Simulation summary

| crystal | symmetry | case | method | remark | mean atomic volume [A^3/atom] | measured |
|---|---|---|---|---|---|---|
| monoclinic BLiMgO3 | #15 | - | r2SCAN+rVV10 | - | 9 | - |
| trigonal ordered Mg0.125Cd0.25Zn0.625S | #156 | - | PBE | - | 22 | - |
| AuSbS2 | P3m1 | at 2 GPa | PBEsol | - | 24 | - |
| monoclinic ordered Sn2.5Si1.5C | #8 | - | PET-OMat-S (machine-learned potential) | - | 22 | - |
| SnWO5 | Pmn21 | -1% biaxial strain in the (001) plane | PBE | - | 14 | - |
| monoclinic Co2IrRh | #10 | - | MACE-MPA-0 (machine-learned potential) | - | 13 | - |
| anhydrite II (CaO4S) | - | - | PET-OMAD-S (machine-learned potential) | - | 13 | volume = 12.76 Å³/atom (diffraction) |
| Ga3PSb2 | P3m1 | at 1.5 GPa | PET-OMat-S (machine-learned potential) | - | 26 | - |
| TiSiN | I41md | +0.8% biaxial strain in the (001) plane | MACE-MPA-0 (machine-learned potential) | - | 11 | - |
| tetragonal AgSbSe2 | #123 | -0.75% [110] uniaxial strain | r2SCAN | - | 23 | - |
| hexagonal ordered VSe0.5S0.5 | #187 | - | PET-MAD-S 1.6 (machine-learned potential) | - | 14 | - |
| HfTaC2 | P-4m2 | +1% biaxial strain in the (100) plane | PET-OMat-S (machine-learned potential) | - | 15 | - |
| trigonal As2In3N | #156 | - | PBEsol | - | 24 | - |
| La2ScAlO6 | R-3 | -0.8% biaxial strain in the (0001) plane | SevenNet-l3i5+D3(BJ) (machine-learned potential) | - | 12 | - |
| rhombohedral GeMg2O6Ti | #146 | - | SevenNet-0 (machine-learned potential) | - | 10 | - |
| rhombohedral CdMnS2 | #160 | - | PBEsol | not the ground state | 23 | - |
| hexagonal BeP2Sc2Te | #187 | - | PET-OMat-S (machine-learned potential) | - | 24 | - |
| tetragonal HfO2PbS | #123 | under 10 GPa | PBEsol | - | 16 | - |
| orthorhombic tridymite (O2Si) | #20 | +2% [010] uniaxial strain | Tersoff (force field) | - | 16 | unstrained O2Si (C2221): volume = 15.08 Å³/atom (diffraction) |
| cubic K2SiF6 | Fm-3m | - | PBE | - | 16 | volume = 14.47 Å³/atom (diffraction) |
| BaCaTi2O6 | P4/mmm | - | rigid-ion Morse (force field) | - | 12 | - |
| rhombohedral ordered In0.5Al0.5P0.5Sb0.5 | #160 | +1% biaxial strain parallel to (0001) | LDA | - | 27 | - |
| tetragonal CO2Ti2 | #119 | -2.4% biaxial strain parallel to (110) | PBE+D3(BJ) | - | 12 | - |
| hexagonal GeV3 | #194 | - | PBEsol | - | 13 | GeV3 (Pm-3n): volume = 13.48 Å³/atom (diffraction) |